{"formula": "SnTaS2Se2", "sg": "P3m1", "xc": "PBE+D3(BJ)", "theoretical density [g/cm3]": 6.746, "mean distance to the closest neighbouring atom [Å]": 2.583, "unit cell dimension a [Å]": 3.497, "unit-cell edge length c [Å]": 12.13, "avg. NN distance at the Ta site (6 neighbors) [Å]": 2.563}
{"formula": "In2Ga2AlSb5", "sg": "C2", "xc": "PBEsol", "remark": "doubtful: it relaxed to a cell whose proportions differ from the given one's by over 8%", "V/N [Å^3/atom]": 31}
{"formula": "IPZr", "sg": "No. 156", "xc": "LDA", "me* [m_e]": 0.62}
{"formula": "CoIrNi2Si8", "sg": "No. 99", "xc": "optB88-vdW", "average DOS within approximately ±0.4 eV of the Fermi level [states/eV per atom]": 0.233}
{"formula": "C5Nb2Ta2W", "sg": "No. 166", "case": "biaxial ε∥ = -2%, (0001) plane", "xc": "r2SCAN", "E_strained − E_unstrained [meV atom⁻¹]": 17.50, "average in-plane stress (σxx + σyy)/2 (tensile > 0) [GPa]": -12.82}
{"formula": "Bi3SbTe6", "sg": "No. 160", "case": "biaxial ε∥ = -1.6%, (0001) plane", "xc": "PBE+D3(BJ)", "remark": "doubtful: the gap is so narrow that the bands may be inverted", "reciprocal of the direction-averaged inverse hole effective mass [m_e]": 0.053}
{"formula": "GeO3Pb", "sg": "No. 221", "case": "uniaxial strain ∥ [001]: +2%", "xc": "PBEsol", "V/N [Å^3/atom]": 11, "measured": "unstrained GeO3Pb (R-3): volume 17.08 Å³/atom (293 K, diffraction)"}
{"formula": "ZnIn2Se4", "sg": "I-4", "case": "+1% biaxial strain in the (001) plane", "xc": "PBEsol", "E_strained − E_unstrained [meV atom⁻¹]": 0.812, "average in-plane stress (σxx + σyy)/2 (tensile > 0) [GPa]": 0.482}
{"formula": "Ba3SrSi8", "sg": "Cmmm", "case": "-0.8% biaxial strain in the (001) plane", "xc": "PBEsol", "largest Sr–ligand distance in the first coordination shell [Å]": 3.402, "ε⊥ (normal to the (001) plane) [%]": 0.589}
{"formula": "GeO8Si2Sn", "sg": "No. 12", "xc": "PBEsol", "unit cell dimension a [Å]": 8.758, "b-axis length [Å]": 5.760, "unit-cell edge length c [Å]": 4.409, "theoretical density [g/cm3]": 5.609, "mean distance to the closest neighbouring atom [Å]": 1.825, "lattice parameter β (conventional cell) [°]": 91.37}
{"formula": "GaInNSb", "sg": "No. 156", "case": "biaxial ε∥ = +2%, (0001) plane", "xc": "PBEsol", "unit cell dimension a [Å]": 3.953, "unit-cell edge length c [Å]": 6.506, "theoretical density [g/cm3]": 6.042, "mean distance to the closest neighbouring atom [Å]": 2.197, "shortest bond length from Ga to its first coordination sphere [Å]": 1.935, "largest Ga–ligand distance in the first coordination shell [Å]": 1.935}
{"formula": "graphite (C)", "sg": "No. 194", "case": "biaxial ε∥ = +1%, (0001) plane", "xc": "GFN1-xTB (tight binding)", "V/N [Å^3/atom]": 9, "measured": "unstrained C (P63/mmc): volume 8.82 Å³/atom (diffraction)"}
{"formula": "Al5CoCuIrNi2", "sg": "No. 6", "xc": "PBEsol", "enthalpy of formation [eV/atom]": -0.6}
{"formula": "BiFe2O6Sc", "sg": "No. 146", "case": "spin-unpolarized", "xc": "PBEsol", "average DOS within approximately ±0.2 eV of the Fermi level [states/eV per atom]": 0.889}
{"formula": "GeSi4C5", "sg": "I-4m2", "case": "+1.2% uniaxial strain along [110]", "xc": "r2SCAN+D3(BJ)", "computed min. direct gap [eV]": 1.867}
{"formula": "Ga2MnO6Pb", "sg": "No. 187", "xc": "PBEsol", "theoretical density [g/cm3]": 6.814, "mean distance to the closest neighbouring atom [Å]": 2.024, "unit cell dimension a [Å]": 3.427, "unit-cell edge length c [Å]": 11.92, "avg. NN distance at the Pb site (5 neighbors) [Å]": 2.128}